At the hybrid DFT (HSE06) level, HfNb₄ (C2/m, no. 12) shows a volume per atom of 18.7 Å^3/atom.

According to HISS, Co₂AgCu (P4mm, no. 99) has a net magnetic moment μ of 1.05 μ_B/atom.

According to DFT (PBEsol), ordered Cs₁.₅Rb₀.₅KSb (P3m1, no. 156) (remark: doubtful: the gap is so narrow that the bands may be inverted) has an electron effective mass of 0.15 m₀.

According to DFT (PBEsol), PtCo2Ge4 (R-3m) has a heat of formation of -0.30 eV atom⁻¹.

At the r2SCAN+D3(BJ) level, In2GaSe2S (P3m1) (at 1 GPa) shows a calculated bandgap energy of 0.97 eV.

At the r2SCAN+D3(BJ) level, C₁₀H₂CuF₁₂O₄ (P1̄, no. 2) (at 1 GPa) shows a maximum local spin moment of 0.661 μ_B.

In the lab, unstrained LaTaO4 (Cmc21) shows a volume of 13.72 Å³/atom (diffraction). According to SevenNet-0+D3(BJ) (machine-learned potential), orthorhombic LaTaO₄ (-1.5% uniaxial strain along [100]) has a volume per atom of 13.7 Å^3/atom.

According to DFT (PBEsol), ordered Sr₀.₅Ca₀.₅AuGa (P3̄m1, no. 164) (remark: doubtful: the k-mesh, or the interpolation on it, may be too coarse) has an average DOS within approximately ±0.2 eV of the Fermi level of 0.570 states/eV per atom.

According to hybrid DFT (HSE06), InSiO₃ (P3̄1m, no. 162) (-2% uniaxial strain along [1-100]) has a calculated min. direct gap of 3.616 eV, a directionally averaged hole effective mass (harmonic mean) of 0.957 m₀, a ΔE vs. the undeformed cell of 3.632 meV atom⁻¹ and a stress along the uniaxial loading direction (positive for tension) of -4.162 GPa.

At the DFT (r2SCAN) level, SnTiSSe3 (Pm) shows a calculated bandgap energy of 0.00 eV.

At the DFT (PBEsol) level, TlBiSTe (R3m) shows an elastic stiffness constant C33 of 46.18 GPa, an elastic stiffness constant C44 of 30.05 GPa, a Poisson's ratio from the Hill-averaged bulk and shear moduli of 0.268, a polycrystalline P-wave velocity of 2.898 km s⁻¹, a v_t (polycrystal) of 1.631 km s⁻¹ and a θ_D from the mean sound velocity of 174.2 K.

According to PET-OMat-S+D3(BJ) (machine-learned potential), C₁₄H₁₀Br₄FeS₉ (P1̄, no. 2) (remark: without LO-TO splitting) has a highest-frequency Γ mode without LO–TO splitting of 3075 cm^-1.

At the DFT (PBEsol) level, ordered Cu₂Al₀.₅In₀.₅S₃ (Cm, no. 8) (-2% uniaxial strain along [001]) shows a volume per atom of 18.4 Å^3/atom.

At the DFT (PBEsol) level, NaLuCo₄O₈ (F4̄3m, no. 216) shows a heat of formation of -1.59 eV atom⁻¹.

According to rev-vdW-DF2, V₂S₅ (P2₁/m, no. 11) (-0.5% uniaxial strain along [010]) has an average DOS within approximately ±0.4 eV of the Fermi level of 0.247 states/eV per atom, a ΔE vs. the undeformed cell of 0.195 meV atom⁻¹ and a stress along the uniaxial loading direction (positive for tension) of -0.589 GPa.

At the SCAN+rVV10 level, KAgMnCl₆ (P312, no. 149) (remark: doubtful: it includes the strain energy of another functional's geometry) shows a heat of formation of -1.29 eV atom⁻¹.

According to hybrid DFT (HSE06), MgCoNi₃O₈ (R3̄m, no. 166) (-1.5% biaxial strain in the (11-20) plane) has an average DOS within approximately ±0.4 eV of the Fermi level of 0.369 states/eV per atom, a ΔE vs. the undeformed cell of 3.396 meV atom⁻¹ and an average of the two in-plane principal stresses (tension taken as positive) of -3.707 GPa.

At the HISS level, Mn₃Ag₂ (I4/mmm, no. 139) shows a volume per atom of 18.6 Å^3/atom.

According to DFT (PBEsol), Ba₂PbS₃ (P3̄m1, no. 164) (P-3m1 order with 17% unlike pairs) has a calculated bandgap energy of 1.19 eV.

According to DFT (r2SCAN), ordered GaAs₀.₄Sb₀.₆ (R3m, no. 160) (+1.5% biaxial strain in the (0001) plane) has a calculated bandgap energy of 0.00 eV.

According to RPA@r2SCAN, NbVRu₃Ge₂ (R3m, no. 160) has a heat of formation of -0.41 eV atom⁻¹.

At the hybrid DFT (HSE06) level, ordered Cu₂ZnSn₀.₅Ge₀.₅Se₄ (C2, no. 5) (remark: doubtful: the cell may not be fully relaxed) shows a volume per atom of 22.8 Å^3/atom.

At the DFT (r2SCAN) level, CaAuAs (I4₁md, no. 109) shows a heat of formation of -0.92 eV atom⁻¹.

At the DFT (r2SCAN) level, B4N3Sb (Amm2) shows a calculated bandgap energy of 0.00 eV.

At the DFT (PBEsol) level, GaAl₂P₃ (Cc, no. 9) (-2% uniaxial strain along [100]) shows a directionally averaged hole effective mass (harmonic mean) of 0.314 m₀, a ΔE vs. the undeformed cell of 3.308 meV atom⁻¹ and a stress along the uniaxial loading direction (positive for tension) of -2.537 GPa.

According to r2SCAN+D3(BJ), Zr5S4Se6 (C2/m) has a heat of formation of -1.69 eV atom⁻¹.

In experiments on CoNb2O6 (Pbcn), the volume is 11.32 Å³/atom (diffraction). According to DFT (PBEsol), CoNb₂O₆ (P4₂/mnm, no. 136) has a volume per atom of 11.2 Å^3/atom.

According to hybrid DFT (HSE06), CaHfS3 (R-3) has a volume per atom of 23.6 Å^3/atom.

According to hybrid DFT (HSE06), Ba₂GaNbO₆ (P4/mmm, no. 123) (-2.4% uniaxial strain along [100]) has a calculated min. direct gap of 2.588 eV, a ΔE vs. the undeformed cell of 6.486 meV atom⁻¹ and a stress along the uniaxial loading direction (positive for tension) of -6.761 GPa.

According to DFT (r2SCAN), C₃₀H₁₆N₉ (P1̄, no. 2) (at 1 GPa) has a maximum local spin moment of 0.093 μ_B.

At the MACE-MPA-0+D3(BJ) (machine-learned potential) level, COS (R3m) shows a Hill-averaged shear modulus G_H of 2.93 GPa, a Hill-averaged Young's modulus of 7.84 GPa, an elastic stiffness constant C11 of 11.22 GPa, an elastic stiffness constant C12 of 6.55 GPa, an elastic stiffness constant C13 of 2.28 GPa and an elastic stiffness constant C33 of 29.85 GPa.

According to PBEsol+D3, Li₂CdSiTe₄ (I4̄2m, no. 121) has a calculated min. direct gap of 1.346 eV.